Compound  Symmetry  System  Theory  Remark  Volume [Å³/atom]  experimental value
Si2CGe  R3m, #160  (0001) biaxial strain, ε = -1.6%  PET-OMat-S (machine-learned potential)  -  15.0  -
TiBiAl2O6  R3, #146  -  PBEsol  -  10.3  -
Tm2CoPbGe  C2/m  -  PBE  -  21.4  -
AuInF4  Cmmm, #65  -  r2SCAN+D3(BJ)  -  16.7  -
B2 PdAl  Pm-3m, #221  -  LDA  -  13.7  -
CdZnS2  P-4m2, #115  -  r2SCAN  -  22.3  -
layered perovskite Sr2TiO4  -  (110) biaxial strain, ε = -1%  LAK  -  13.8  unstrained Sr2TiO4 (I4/mmm): volume 13.58 Å³/atom (diffraction)
MgZn3S4  P3m1, #156  -  PET-MAD-S 1.6 (machine-learned potential)  -  20.4  -
cubic AlF3  -  (001) biaxial strain, ε = -1%  PET-MAD-S 1.6 (machine-learned potential)  -  11.4  unstrained AlF3 (R-3c): volume 10.92 Å³/atom (diffraction)
SiO2  P212121, #19  -  PET-OMat-S (machine-learned potential)  -  15.3  volume 15.57 Å³/atom (diffraction)
MnFe3  Pmm2  +0.8% biaxial strain in the (010) plane  PET-OMat-S (machine-learned potential)  -  10.3  -
VWO5  Pmn21, #31  (001) biaxial strain, ε = -2.4%  MACE-MPA-0 (machine-learned potential)  -  13.1  -
GeSi4C5  R3m, #160  at a pressure of 2.5 GPa  PBEsol  -  10.8  -
NaO2  P42/mnm, #136  -  PBEsol  -  12.9  NaO2 (Pnnm): volume 13.53 Å³/atom (diffraction)
PbSi4CGe4  R3m, #160  at a pressure of 6 GPa  GFN1-xTB (tight binding)  -  19.6  -
InH3O3  P63/m, #176  -  PBE  -  9.7  -
fluorite-type LuH2  Fm-3m, #225  -  PBEsol  -  10.2  volume 10.62 Å³/atom (diffraction)
BC8 Si  -  -  LDA  -  17.6  volume 18.26 Å³/atom (diffraction)
Hg2SeTe  P-4m2  -  MACE-MPA-0 (machine-learned potential)  -  34.1  -
ScMn3Ga7  C2, #5  -  PBE  -  16.1  -
alpha-LiAlO2  R-3m, #166  (11-20) biaxial strain, ε = +0.5%  LDA  -  7.8  unstrained LiAlO2 (P41212): volume 10.52 Å³/atom (diffraction)
TiZrS2Se2  P-3m1, #164  -  PBE+D3(BJ)  -  20.9  -
Zr4SSe6Te  P3m1, #156  (0001) biaxial strain, ε = -0.5%  GFN1-xTB (tight binding)  doubtful: it relaxed to a cell whose proportions differ from the given one's by over 8%  24.2  -
CsRbZrF6  P3m1, #156  -  PBEsol  -  18.3  -
Nb2TiVS8  Cm  -  PBEsol  -  20.7  -
NaNbO3  R3m, #160  (0001) biaxial strain, ε = -0.75%  PBE+D3(BJ)-ATM+SOC  -  12.4  unstrained NaNbO3 (Pbcm): volume 11.88 Å³/atom (diffraction)
BaAlSi  P-6m2, #187  -  r2SCAN  -  27.8  -
GeSn5  I-4m2, #119  at a pressure of 1 GPa  MACE-MPA-0 (machine-learned potential)  -  32.6  -
TaNbSe5  I4mm, #107  -  PBEsol  -  38.9  -
Hf3ZrO8  P-4m2, #115  (001) biaxial strain, ε = -1%  PET-OMat-S (machine-learned potential)  -  11.1  -
α-quartz-type AlPO4  -  +3% uniaxial deformation along [11-20]  PBEsol  -  13.5  unstrained AlPO4 (P3121): volume 12.89 Å³/atom (diffraction)
Sr2NbSnO6  P4/mmm, #123  -  SevenNet-0 (machine-learned potential)  -  14.0  -